Calculated properties

## rhombohedral beryllium chromium nitride BeCrN2 in R3m, (10-17)-oriented surface, treated as non-magnetic
DFT (r2SCAN) results
remark: may be polar
surface energy γ: 2.5 J/m²

## CuHgF7 in P-1
DFT (r2SCAN) results
volume: 15 Å3/atom

## CaFe4C3 in P4/mmm, double counting: fixed, bands: pbesol, kelvin: 600
PBEsol+DMFT at 600 K with a fixed double counting, paramagnetic results
gap in the paramagnetic DMFT spectral function: 0.0 eV
correlation-induced mass enhancement calculated with DMFT: 1.77
coefficient of the T-linear electronic heat capacity per formula unit in DMFT: 50.1 mJ/(mol K²)
maximum persistent local magnetic moment along one axis in the paramagnetic state (DMFT): 0.61 Bohr magnetons
maximum DMFT instantaneous local moment √⟨m_z²⟩: 1.85 Bohr magnetons

## orthorhombic AlBeBO4 in Pnma
DFT (r2SCAN) results
modulus of elasticity in shear: 167 GPa
Young's modulus: 409 GPa

## monoclinic Li4FeNbSi2O11 in Pm
DFT (r2SCAN) results
calculated direct band gap: 1.80 eV

## orthorhombic manganese hafnium tantalum nitride MnHf2TaN5 in Cmcm
DFT (r2SCAN) results
volume: 12 Å3/atom

## rhombohedral Ru8CrTi3Zr12O4 in R-3m
DFT (r2SCAN) results
net spin moment: 0.0 μB per atom

## rhombohedral CoNbTa2P2S2 in R3m
DFT (PBEsol) results
volume: 15 Å3/atom

## orthorhombic Ga2In2Mn3Cd2Bi2Te8 in Pmm2
r2SCAN+rVV10 results
density: 5.72 g/cm^3
E_compound − E_competing phases: 79 meV per atom
cohesive energy per atom: 2.96 eV atom⁻¹

## cubic TeO3 in Fd-3m
DFT (r2SCAN) results
calculated E_gap: 1.1 eV
measured: TeO3 (VF3-type rhombohedral (phase I, beta-TeO3), R-3c): band gap = 3.25 eV (powder)

## C15 Fe2Hf
DFT (r2SCAN) results
formation energy from the elements: -0.3 eV atom⁻¹

## monoclinic zirconium molybdenum silicide Zr2Mo2Si in C2/m
DFT (r2SCAN) results
volume: 18 Å3/atom

## LaMg3N3 in P63/mmc
PET-MAD, harmonic, on a structure that the potential relaxed and DFT didn't results
frequency of the softest zone-centre optic mode with a machine-learning interatomic potential (negative when imaginary): 59 cm-1
MLIP highest zone-center phonon frequency without the non-analytical correction: 681 cm-1
lowest phonon frequency at cell-doubling wavevectors from a machine-learning potential (negative if imaginary): 39 cm-1
MLIP minimum phonon frequency ω_min (negative if imaginary, otherwise 0): 0 cm-1
phonon ω_max (MLIP): 681 cm-1
mean phonon frequency ⟨ω⟩ (MLIP): 319 cm-1

## orthorhombic Ba5GeN2 in Pmmn, treated as non-magnetic
DFT (r2SCAN) results
volume: 33 Å3/atom

## triclinic rubidium neodymium tantalum oxide RbNdTa2O6 in P-1
DFT (r2SCAN) results
formation energy from the elements: -3.0 eV atom⁻¹

## LiY in C2/m
DFT (r2SCAN) results
remark: the magnetic order is undecided
net spin moment: 0.0 μB per atom

## tetragonal Mg2Ti3 intermetallic in I4/mmm
DFT (r2SCAN) results
density: 3.34 g/cm^3
E_compound − E_competing phases: 80 meV per atom
cohesive energy per atom: 3.42 eV atom⁻¹
electronic DOS g(EF): 0.40 per eV per atom

## hexagonal AlGeSe in P63mc
hybrid DFT (HSE06) results
calculated E_gap: 1.4 eV

## hexagonal hafnium oxide Hf3O4 in P-6m2
DFT (r2SCAN) results
remark: the magnetic order is undecided
net spin moment: 0.3 μB per atom

## monoclinic tantalum niobium oxide Ta2NbO8 in C2/m
r2SCANh results
net spin moment: 0.0 μB per atom

## monoclinic La3Zr5Ta2 intermetallic in P21/m
DFT (r2SCAN) results
density: 7.70 g/cm^3
E_compound − E_competing phases: 45 meV per atom
cohesive energy per atom: 5.57 eV atom⁻¹
electronic DOS g(EF): 1.00 per eV per atom

## triclinic scandium gold phosphide Sc2Au3P4 in P1
r2SCAN+rVV10 results
formation energy from the elements: -0.7 eV atom⁻¹

## monoclinic copper cobalt oxide CuCoO2 in C2/m
r2SCAN+U results
formation energy from the elements: -1.0 eV atom⁻¹

## monoclinic palladium carbide PdC in P21/m
r2SCAN+rVV10 results
formation energy from the elements: 0.1 eV atom⁻¹